With r2SCAN shifted to the HSE06 gap, we obtain for trigonal Ba5Ta4O15 in No. 164 a refractive index at long wavelengths of 2.06, an electronic permittivity of 4.26, a refractive index at 589 nm of 2.11, a birefringence at long wavelengths of 0.079, a birefringence at 589 nm of 0.085 and a Abbe number of 34.
Calculations on KTl2PaS4 in P2/m with r2SCAN shifted to the HSE06 gap + spin-orbit coupling yield a refractive index at long wavelengths of 2.55, an electronic permittivity of 6.49, a refractive index at 589 nm of 2.84, a birefringence at long wavelengths of 0.306, a birefringence at 589 nm of 0.499 and an onset of direct absorption at 1 per μm of 2.19 eV.
Calculations on Ba4SrH10 in R-3m with r2SCAN shifted to the HSE06 gap yield a refractive index at long wavelengths of 1.81, an electronic permittivity of 3.27, a refractive index at 589 nm of 1.88, a birefringence at long wavelengths of 0.002, a birefringence at 589 nm of 0.002 and an onset of direct absorption at 1 per μm of 3.17 eV.
With r2SCAN+U+rVV10 shifted to the HSE06 gap, we obtain for orthorhombic NH4NiPO4·6H2O in No. 31 a refractive index at long wavelengths of 1.52, an electronic permittivity of 2.31, a refractive index at 589 nm of 1.53, a birefringence at long wavelengths of 0.008, a birefringence at 589 nm of 0.008 and a Abbe number of 79. Experimentally, it has a refractive index of 1.534 (at 589 nm, greatest principal value).
With r2SCAN shifted to the HSE06 gap, we obtain for orthorhombic NaSi2O4(OH)·H2O in No. 43 a refractive index at long wavelengths of 1.50, an electronic permittivity of 2.24, a refractive index at 589 nm of 1.51, a birefringence at long wavelengths of 0.023, a birefringence at 589 nm of 0.023 and a Abbe number of 82. In experiments on it, the refractive index is 1.523 (at 589 nm, greatest principal value).
Calculations on CuTi2O5 in C2/c with r2SCAN shifted to the HSE06 gap yield a refractive index at long wavelengths of 2.25, an electronic permittivity of 5.05, a refractive index at 589 nm of 2.32, a birefringence at long wavelengths of 0.057, a birefringence at 589 nm of 0.067 and a Abbe number of 22.
Calculations on NaAgCaCl4 in Imma with r2SCAN+rVV10 shifted to the HSE06 gap yield a refractive index at long wavelengths of 1.69, an electronic permittivity of 2.85, a refractive index at 589 nm of 1.71, a birefringence at long wavelengths of 0.021, a birefringence at 589 nm of 0.022 and a Abbe number of 42.
Calculations on cubic Fr2KCeF6 in No. 225 with r2SCAN+U shifted to the HSE06 gap yield a refractive index at long wavelengths of 1.51, an electronic permittivity of 2.29, a refractive index at 589 nm of 1.52, a Abbe number of 75, an onset of direct absorption at 1 per μm of 5.20 eV and a calculated onset above band gap of 1.80 eV.
Calculations on Rb2Na3Br5 in C2/m with r2SCAN+rVV10 shifted to the HSE06 gap yield a refractive index at long wavelengths of 1.64, an electronic permittivity of 2.70, a refractive index at 589 nm of 1.67, a birefringence at long wavelengths of 0.006, a birefringence at 589 nm of 0.006 and a Abbe number of 37.
Calculations on rhombohedral Rb3Na3MnBr8 in No. 166 with r2SCAN+U+rVV10 shifted to the HSE06 gap yield a refractive index at long wavelengths of 1.67, an electronic permittivity of 2.78, a refractive index at 589 nm of 1.69, a birefringence at long wavelengths of 0.010, a birefringence at 589 nm of 0.011 and a Abbe number of 35.
With r2SCAN+rVV10 shifted to the HSE06 gap, we obtain for trigonal RbAgAl2Br8 in No. 147 a refractive index at long wavelengths of 1.81, an electronic permittivity of 3.27, a refractive index at 589 nm of 1.84, a birefringence at long wavelengths of 0.005, a birefringence at 589 nm of 0.005 and a Abbe number of 34.
Calculations on monoclinic Na2Ga2Te3S in No. 5 with r2SCAN+rVV10 shifted to the HSE06 gap yield a refractive index at long wavelengths of 2.47, an electronic permittivity of 6.09, a refractive index at 589 nm of 2.70, a birefringence at long wavelengths of 0.143, a birefringence at 589 nm of 0.168 and an onset of direct absorption at 1 per μm of 2.76 eV.
With r2SCAN+rVV10 shifted to the HSE06 gap, we obtain for orthorhombic Ba5P4 in No. 64 a refractive index at long wavelengths of 2.85, an electronic permittivity of 8.12, a refractive index at 589 nm of 3.77, a birefringence at long wavelengths of 0.031, a birefringence at 589 nm of 0.257 and an onset of direct absorption at 1 per μm of 1.79 eV.
With r2SCAN shifted to the HSE06 gap, we obtain for orthorhombic LaAs3O9 in No. 20 a refractive index at long wavelengths of 1.72, an electronic permittivity of 2.95, a refractive index at 589 nm of 1.74, a birefringence at long wavelengths of 0.050, a birefringence at 589 nm of 0.053 and a Abbe number of 46.
Calculations on monoclinic Ra2Ag5CmS6 in No. 12 with r2SCAN shifted to the HSE06 gap yield a refractive index at long wavelengths of 2.51, an electronic permittivity of 6.32, a refractive index at 589 nm of 2.72, a birefringence at long wavelengths of 0.086, a birefringence at 589 nm of 0.098 and an onset of direct absorption at 1 per μm of 2.49 eV.
Calculations on Ca5MgBr12 in C2/m with r2SCAN+rVV10 shifted to the HSE06 gap yield a refractive index at long wavelengths of 1.79, an electronic permittivity of 3.20, a refractive index at 589 nm of 1.82, a birefringence at long wavelengths of 0.030, a birefringence at 589 nm of 0.032 and a Abbe number of 34.